rVV10 gives MgTe (R-3m) (+2% uniaxial strain along [11-20]) a mean atomic volume of 33.6 Å³ per atom. In experiments on unstrained MgTe (P63mc), the volume is 33.00 Å³/atom (diffraction).

PET-OMAD-S (machine-learned potential) predicts that Lu2ScZrP4 (P2/m) has a mean atomic volume of 19.0 Å³ per atom.

DFT-r2SCAN predicts that CuAg2C3N3S3 (Cm) (+1.2% biaxial strain in the (001) plane) has a mean atomic volume of 20.9 Å³ per atom.

DFT-HSE06 predicts that CsCl-type RhIn (Pm-3m) (-0.8% biaxial strain in the (110) plane) has a mean atomic volume of 16.2 Å³ per atom. Experiment gives unstrained RhIn (Pm-3m) a volume of 16.32 Å³/atom (diffraction).

SevenNet-0 (machine-learned potential) gives ScCu4Au (F-43m) a mean atomic volume of 14.2 Å³ per atom.

DFT-r2SCAN gives stannite-type Cu2HgSnS4 (-1.6% uniaxial strain along [100]) a mean atomic volume of 21.3 Å³ per atom.

r2SCAN+D3(BJ) gives β-InSe (-0.5% uniaxial strain along [11-20]) a mean atomic volume of 29.6 Å³ per atom.

DFT-HSE06 predicts that KRb3Sr4Bi4 (I4mm) (+3.6% biaxial strain in the (001) plane) has a mean atomic volume of 49.5 Å³ per atom.

rVV10 predicts that h-BN (P63/mmc) (-1.5% uniaxial strain along [1-100]) has a mean atomic volume of 9.0 Å³ per atom. When unstrained BN (P63/mmc) is measured, the volume is 9.04 Å³/atom (diffraction).

PET-OMat-S (machine-learned potential) gives MgPb2SnSe4 (C2/m) (at 2 GPa) a mean atomic volume of 26.2 Å³ per atom.

DFT-PBEsol gives YScGaN3 (P3m1) (+1% uniaxial strain along [1-100]) a mean atomic volume of 11.6 Å³ per atom.

r2SCAN+SOC predicts that gamma''-NbNi3 (I4/mmm) (+1% uniaxial strain along [110]) has a mean atomic volume of 12.1 Å³ per atom. In experiments on unstrained NbNi3 (I4/mmm), the volume is 12.14 Å³/atom (diffraction).